Calculated properties

GGA-PBEsol predicts that zinc blende GaN with Er on 4.17% of the cation sites (stress-free, one quasi-random Ga46Er2N48 cell) (remark: not checked against measurements) has a cell length a of 4.526 Å.

DFT-LDA predicts that cubic rocksalt (B1) AlN with magnesium and hafnium substituting 12.5% and 12.5% of the cations, respectively (stress-free, one quasi-random Al36Mg6Hf6N48 cell) (remark: not checked against measurements) has a cell length a of 4.129 Å.

GGA-PBEsol gives B33 AlZr a cell length a of 3.3218 Å, a unit-cell edge length b of 10.8517 Å and a cell length c of 4.2612 Å. As measured, AlZr (Cmcm) has a = 3.353, b = 10.866, c = 4.266 Å (on the paper's own axes).

r2SCAN meta-GGA predicts that Si-alloyed polar Pca2₁ ZrO$_2$ with Si on 6.25% of cation sites (stress-free, one quasi-random Zr30Si2O64 cell) (remark: not checked against measurements) has a cell length a of 5.328 Å, a unit-cell edge b of 5.060 Å and a cell length c of 5.074 Å.

GGA-PBEsol gives (Mg, Hf) co-doped layered hexagonal GaN with 4.17% Mg and 4.17% Hf on the cation sites, layers held flat (stress-free, one quasi-random Ga44Mg2Hf2N48 cell) (remark: not checked against measurements) a cell length a of 3.336 Å and a cell length c of 4.692 Å.

GGA-PBEsol gives zinc blende Al0.67Sc0.33N with B on 2.08% of the cation sites (stress-free, one quasi-random Al31Sc16BN48 cell) (remark: not checked against measurements) a cell length a of 4.517 Å.

r2SCAN meta-GGA gives Ga$_2$Ta$_3$ (No. 127) a cell length a of 6.854 Å and a cell length c of 3.498 Å.

DFT-LDA gives rock salt AlN with B on 6.25% of the cation sites (stress-free, one quasi-random Al45B3N48 cell) (remark: not checked against measurements) a cell length a of 4.014 Å.

r2SCAN meta-GGA predicts that Mg and Ti co-doped wurtzite AlN (8.33% and 8.33% of cation sites, respectively) ((0001) film at -1% biaxial strain, one quasi-random Al40Mg4Ti4N48 cell) (remark: not checked against measurements) has a cell length a of 3.119 Å and a cell length c of 5.022 Å.

r2SCAN meta-GGA gives MoAl$_5$ (No. 167) a cell length a of 4.9036 Å and a cell length c of 26.2122 Å. Experiment gives it a = 4.951, c = 26.23 Å (diffraction).

DFT-LDA predicts that SrTiO$_3$ (perovskite, 8 f.u. cell, 4 La in place of Sr, 4 Al in place of Ti) (one quasi-random cell, stress-free, space group Cc, pseudocubic axes a ≤ b ≤ c) (remark: not checked against measurements) has an a-axis length of 3.786 Å, a cell parameter along the b axis of 3.812 Å, a unit-cell dimension c of 3.812 Å, a V$_{cell}$/Z of 55.01 Å³, an average cation–anion–cation bond angle between linked octahedra of 168.4 ° and a maximum deviation of the cell angles from 90° of 0.3 °.

GGA-PBEsol gives wurtzite Al0.83Sc0.17N with Y on 4.17% of the cation sites (stress-free, one quasi-random Al38Sc8Y2N48 cell) (remark: not checked against measurements) a cell length a of 3.215 Å and a cell length c of 5.028 Å.

DFT-LDA predicts that wurtzite AlN with Mg on 16.7% of the cation sites and Si on 16.7% of the cation sites ((0001) film at +2% biaxial strain, one quasi-random Al32Mg8Si8N48 cell) (remark: not checked against measurements) has a cell length a of 3.162 Å and a cell length c of 4.885 Å.

DFT-LDA gives Mg and Sn co-doped wurtzite AlN (25% and 25% of cation sites, respectively) (stress-free, one quasi-random Al24Mg12Sn12N48 cell) (remark: not checked against measurements) a cell length a of 3.242 Å and a cell length c of 5.180 Å.

GGA-PBEsol predicts that CaTiO$_3$ (perovskite, 8 f.u. cell, 3 Y in place of Ca, 3 Al in place of Ti) (one quasi-random cell, stress-free, space group P1, pseudocubic axes a ≤ b ≤ c) (remark: not checked against measurements) has an a-axis length of 3.751 Å, a cell parameter along the b axis of 3.766 Å, a unit-cell dimension c of 3.778 Å and a V$_{cell}$/Z of 53.35 Å³.

GGA-PBEsol predicts that Hf$_{0.5}$Zr$_{0.5}$O$_2$:Ba (Pca2₁, 3.12% cation-site substitution, 1.56% of O sites vacant for charge balance) (stress-free, one quasi-random Zr16Hf15BaO63 cell) (remark: not checked against measurements) has a cell length a of 5.262 Å, a unit-cell edge b of 5.037 Å and a cell length c of 5.084 Å.